At the HSE06 hybrid DFT level, PbSnO3 in Fd-3m (at 4 GPa) shows a calculated band gap of 0.00 eV. When PbSnO3 (Fd-3m) at ambient pressure is measured, the band gap is 2.8 eV (powder, UV-vis diffuse reflectance).

According to DFT (PBEsol), Ba2Mg2Sb3 in C2/m, no. 12 (+0.5% uniaxial strain parallel to [001]) (remark: doubtful: the gap is so narrow that the bands may be inverted) has a hole effective mass (harmonic mean over directions) of 0.381 m_0.

At the HSE06+D3 level, C3H5AuClN in P2_1/m, no. 11 shows a calculated band gap of 4.87 eV.

At the r2SCAN+D3(BJ)-ATM level, C14H16Cl2N2O6 in P-1, no. 2 (under 2 GPa) (remark: doubtful) shows a hole effective mass (harmonic mean over directions) of 4.147 m_0.

At the LDA+SOC level, VCo in P4/nmm, no. 129 shows an average DOS within approximately ±0.2 eV of the Fermi level of 1.275 states/eV per atom, a largest local spin magnetic moment μ_spin of 0.806 Bohr magnetons and a maximum on-site orbital magnetic moment (absolute value) of 0.048 Bohr magnetons.

At the DFT (PBEsol) level, Fr3K2AgSbP in R3m, no. 160 (remark: doubtful) shows a hole effective mass (harmonic mean over directions) of 1.016 m_0.

At the MACE-MPA-0 (machine-learned potential) level, Sc5NbRu8In2 in P2/m, no. 10 shows an incompressibility of 153 GPa.

According to PET-OMAD-S (machine-learned potential), In7AsSb6 in I-4m2, no. 119 has an incompressibility of 45 GPa.

At the r2SCAN+rVV10 level, 1T-titanium diselenide shows a crystal density of 5.162 g/cm^3, a mean NN distance of 2.552 angstrom, a lattice parameter a of 3.546 angstrom, a unit-cell parameter c of 6.081 angstrom and a shortest Ti nearest-neighbor distance of 2.552 angstrom. As measured, it has a density of 5.26 g/cm³ (hexagonal) and a = 3.53, c = 6 Å (CdI2 type).

At the SevenNet-l3i5 (machine-learned potential) level, CsScSSe in R3m, no. 160 shows an elastic constant C44 of 21.22 GPa, a Poisson's ratio (Voigt–Reuss–Hill average) of 0.268, a polycrystalline longitudinal elastic wave velocity vl of 4.031 km s⁻¹, a polycrystalline transverse sound velocity of 2.269 km s⁻¹ and a Debye temperature from elastic constants of 248.0 K.

According to DFT-LDA, fluorite-type nickel disilicide has a mean atomic volume of 12.8 Å³ per atom. Experiment gives it a volume of 13.17 Å³/atom (diffraction).

At the PET-OMat-S (machine-learned potential) level, NaCaTlSi in F-43m, no. 216 shows a formation energy from the elements of -0.12 eV/atom.

At the r2SCAN meta-GGA level, Ca2RhZnO6 in C2/m, no. 12 (under 2.5 GPa) shows a calculated band gap of 0.15 eV.

According to HSE06+D3, Hf3Br2Cl4 in P3m1, no. 156 ((0001)-plane biaxial strain: -0.75%) has a mean atomic volume of 22.1 Å³ per atom.

At the mTASK level, GaAl2BP4 in Imm2, no. 44 shows an average DOS within approximately ±0.2 eV of the Fermi level of 0.198 states/eV per atom.

At the LMBJ level, SiGe7 in P-4m2, no. 115 (under 4.5 GPa) shows a calculated minimum direct band gap of 1.100 eV.

At the TM level, NbB3 in R-3m, no. 166 shows an average DOS within approximately ±0.2 eV of the Fermi level of 0.097 states/eV per atom.

At the r2SCAN meta-GGA level, FeRu2Co2Pt4 in Cm shows a mean atomic volume of 13.9 Å³ per atom.

According to rSCAN, Sr2CuO2ClBr in I4mm, no. 107 has a calculated band gap of 0.00 eV.

According to HSE06 hybrid DFT, AuPb in P6_3/mmc, no. 194 has a Debye temperature from elastic constants of 125.8 K.

According to r2SCAN meta-GGA, IrPdNi5 in Imm2, no. 44 has a net spin moment of 0.64 μ_B/atom.

According to r2SCAN meta-GGA, corundum-type Mg4Ta2O9 (under 3 GPa) has a conduction-band effective mass of 1.26 m_0.

At the MACE-MPA-0 (machine-learned potential) level, Hf3FeCo2 in P-3m1, no. 164 shows a formation energy from the elements of -0.37 eV/atom.

At the r2SCAN meta-GGA level, InBPSb in P3m1, no. 156 (-3.6% strain along [1-100], no Poisson relaxation) shows a mean NN distance of 2.181 angstrom, a smallest first-neighbour distance of antimony of 2.318 angstrom and a longest center-to-vertex distance in the Sb coordination polyhedron of 2.353 angstrom.